Simulation summary

HSE12s run on HfCuSi (P63/mmc) finished: theoretical band gap Eg = 0.00 eV
r2SCAN+SOC run on ZrTi5AlAs2 (Amm2) (remark: doubtful: it includes the strain energy of another functional's geometry) finished: ΔHf = -0.67 eV atom⁻¹
vdW-DF3-opt2 run on CS2 (P42/mnm) finished: theoretical band gap Eg = 2.59 eV
SevenNet-l3i5 (machine-learned potential) run on NbMo5Ir2 (P-4m2) finished: volume = 16.0 Å³/atom
r²SCAN run on CrMnPt4Al2 (P4/mmm), at the lattice parameters of CrMnRh4Al2 finished: net magnetic moment μ = 1.03 Bohr magnetons per atom
HLE17 run on Hg2MgZnSe4 (Aem2) finished: theoretical band gap Eg = 1.02 eV
HSE12s run on In3Ag2Co2Sb3 (P3m1), pressure: 2 GPa finished: theoretical band gap Eg = 0.00 eV
MACE-MPA-0 (machine-learned potential) run on Gd3TiO (P-4m2), at the lattice parameters of Gd3ZrO finished: G_Hill = 33.50 GPa, E_VRH = 85.35 GPa, Poisson's ratio (Voigt–Reuss–Hill average) = 0.274, polycrystalline longitudinal sound velocity = 3.753 km s⁻¹, polycrystalline transverse sound velocity = 2.095 km s⁻¹, Debye temperature derived from elastic moduli = 243.1 K
LDA run on Nb4SiC2P (P-6m2) (remark: doubtful: it includes the strain energy of another functional's geometry) finished: ΔHf = -0.77 eV atom⁻¹
GGA-PBEsol run on HfNiSi3 (P2/m) finished: density of states N(E) averaged over approximately EF ± 0.2 eV = 0.185 states/eV per atom, G_Hill = 93.39 GPa, E_VRH = 235.0 GPa, Poisson's ratio (Voigt–Reuss–Hill average) = 0.258, polycrystalline longitudinal sound velocity = 6.251 km s⁻¹, polycrystalline transverse sound velocity = 3.568 km s⁻¹
HSE06+D3 run on C3H12GaN (R3m) finished: volume = 9.3 Å³/atom [experiment: volume = 9.78 Å³/atom (150 K, diffraction)]
PBEsol+DMFT run on Ba2MnIn2O6 (R-3m) finished: maximum dynamically screened moment of a d shell in the paramagnetic state = 3.121 Bohr magnetons, maximum equal-time d-shell moment = 3.315 Bohr magnetons
MACE-MPA-0 (machine-learned potential) run on Y3NiIn5 (P-62m) finished: ΔHf = -0.49 eV atom⁻¹
mBEEF run on CdMg5Se6 (P3m1) finished: volume = 26.7 Å³/atom
LDA run on KNiO6I (P312), [0001] axis strained by +2.4%, remaining dimensions unchanged finished: E_strained − E_unstrained = 1.264 meV atom⁻¹, uniaxial stress σ (positive in tension) = 1.371 GPa
HSE06+D3(BJ) run on Bi6S2Te7 (C2/m), -4.5% biaxial strain in the (100) plane finished: theoretical band gap Eg = 1.06 eV